{"formula": "trigonal tellurium", "sg": "P3_121", "xc": "HSE06@PBE", "calculated band-gap energy [eV]": 0.57, "measured": "band gap 0.33 eV (hexagonal)"}
{"formula": "trigonal InGaN2", "sg": "P3m1", "case": "(0001)-plane biaxial strain: -1.5%", "xc": "HSE06@PBE", "calculated band-gap energy [eV]": 1.47, "measured": "In0.5Ga0.5N (alloy, wurtzite, P63mc): band gap 1.75 eV (film, 295 K, optical absorption)"}
{"formula": "Nb2O5", "sg": "I4/mmm", "xc": "HSE06@PBE", "calculated band-gap energy [eV]": 2.89, "measured": "Nb2O5 (phase not stated): band gap 3.4 eV (n-type)"}
{"formula": "hafnon (hafnium(IV) silicate)", "xc": "HSE06@PBE", "calculated band-gap energy [eV]": 7.48, "measured": "HfSiO4 (amorphous): band gap 6.0 eV"}
{"formula": "tetragonal Y2Sc2InN5", "sg": "I4/mmm", "case": "(001)-plane biaxial strain: -2.4%", "xc": "DFT (PBE)", "calculated band-gap energy [eV]": 0.16}
{"formula": "rhombohedral Ag3CuCl2Br2", "sg": "R-3m", "xc": "PBE0", "calculated band-gap energy [eV]": 2.43}
{"formula": "Ge4S3Se", "case": "2D slab, keeping the Sn4S3Se lattice", "xc": "DFT-LDA", "calculated band-gap energy [eV]": 1.24}
{"formula": "rhombohedral GaAlPSb", "sg": "R3m", "case": "keeping the GaAlAsSb lattice", "xc": "PW91", "calculated band-gap energy [eV]": 0.00}
{"formula": "trigonal WSSe", "sg": "P-3m1", "case": "-2.4% uniaxial strain parallel to [1-100]", "xc": "GW (G0W0 from PBE)", "calculated band-gap energy [eV]": 1.14, "measured": "WSSe (P3m1): optical gap 1.9 eV (film, 1 layer, 0 K, photoluminescence)"}
{"formula": "LiAgCl2", "sg": "R-3m", "xc": "HSE06@PBE", "calculated band-gap energy [eV]": 4.15}
{"formula": "monoclinic Si8C3Ge5", "sg": "Cm", "case": "(001)-plane biaxial strain: +1.2%", "xc": "PBE+D3(BJ)", "calculated band-gap energy [eV]": 0.00}
{"formula": "trigonal SiGe", "sg": "P3m1", "case": "shear strain of +2.25% between the [1-100] and [0001] directions", "xc": "DFT-LDA", "remark": "doubtful: the k-points may have missed a band edge, or a crossing of bands", "calculated band-gap energy [eV]": 0.20, "measured": "Si0.5Ge0.5 (alloy, amorphous): optical gap 1.43 eV (film, hydrogenated a-Si,Ge:H, about 50 at.% Ge, magnetron sputtered, Tauc plot)"}
{"formula": "rhombohedral ZnNi3O4", "sg": "R-3m", "case": "(0001)-plane biaxial strain: +2%", "xc": "PBE0", "calculated band-gap energy [eV]": 4.45}
{"formula": "Ti2S3Se", "case": "sheet, +1% uniaxial strain along a shortest lattice vector", "xc": "DFT (r2SCAN)", "calculated band-gap energy [eV]": 0.68}
{"formula": "tetragonal LiBeAs", "sg": "P4/nmm", "xc": "GW (G0W0 from PBE)", "calculated band-gap energy [eV]": 1.77}
{"formula": "trigonal InAl2Sb3", "sg": "P3m1", "xc": "HSE06@PBE", "calculated band-gap energy [eV]": 1.36}
{"formula": "CdZnO2", "sg": "Cm", "case": "Cm order with 50% unlike pairs", "xc": "HSE06+D3(BJ)", "calculated band-gap energy [eV]": 1.46}
{"formula": "monoclinic TaNbV2O10", "sg": "Pm", "case": "+2% uniaxial strain parallel to [010]", "xc": "DFT (r2SCAN)", "calculated band-gap energy [eV]": 1.69}
{"formula": "orthorhombic CuBiS2", "sg": "Pnma", "case": "-1.5% uniaxial strain parallel to [100]", "xc": "DFT (PBE)", "calculated band-gap energy [eV]": 0.56, "measured": "unstrained CuBiS2 (Pnma): band gap 1.65 eV"}
{"formula": "trigonal RuIr3Ni2Si3", "sg": "P3m1", "case": "-2% uniaxial strain parallel to [0001]", "xc": "r2SCAN+rVV10", "calculated band-gap energy [eV]": 0.00}
{"formula": "tetragonal V2Al", "sg": "P4_2/mnm", "case": "(001)-plane biaxial strain: -3.6%", "xc": "DFT (r2SCAN)", "calculated band-gap energy [eV]": 0.00}
{"formula": "MgAlPO5", "sg": "P21/c", "case": "+2.25% shear strain between [010] and [001]", "xc": "DFT (r2SCAN)", "calculated band-gap energy [eV]": 5.88}
{"formula": "monoclinic Mg3Zn4O7", "sg": "Cm", "case": "Cm ordering, 52% unlike pairs", "xc": "PBE0@PBE", "calculated band-gap energy [eV]": 4.19}
{"formula": "hexagonal indium(II) sulfide (InS)", "sg": "P-6m2", "xc": "LDA (VWN)", "calculated band-gap energy [eV]": 0.48, "measured": "InS (β, orthorhombic, Pnnm): band gap 2.07 eV (indirect)"}
{"formula": "monoclinic In2GaN3", "sg": "Pm", "case": "+1.2% uniaxial strain parallel to [010]", "xc": "DFT (PBEsol)", "calculated band-gap energy [eV]": 0.00}
{"formula": "trigonal Cu2ScGaO4", "sg": "P-3m1", "xc": "GW (G0W0 from PBE)", "calculated band-gap energy [eV]": 2.23}
{"formula": "cubic diamond (carbon)", "case": "(001)-plane biaxial strain: -1%", "xc": "HSE06@PBE", "calculated band-gap energy [eV]": 5.16, "measured": "unstrained C (diamond, Fd-3m): band gap 5.4 eV (300 K)"}
{"formula": "hexagonal CoCu3", "sg": "P6_3/mmc", "xc": "DFT (PBEsol)", "calculated band-gap energy [eV]": 0.00}
{"formula": "trigonal CsKBr2", "sg": "P-3m1", "case": "(0001)-plane biaxial strain: +0.75%", "xc": "HSE06+D3(BJ)", "calculated band-gap energy [eV]": 5.55}
{"formula": "cubic In2PAs", "sg": "F-43m", "xc": "HSE06@PBE", "calculated band-gap energy [eV]": 0.80}
{"formula": "tetragonal zirconium(IV) oxide", "case": "+2% uniaxial strain parallel to [100]", "xc": "HSE06@PBE", "calculated band-gap energy [eV]": 6.01, "measured": "unstrained ZrO2 (tetragonal, P42/nmc): band gap 5.8 eV"}
{"formula": "cubic barium aluminum niobate (Ba2AlNbO6)", "sg": "Fm-3m", "xc": "hybrid DFT (HSE06)", "calculated band-gap energy [eV]": 4.50}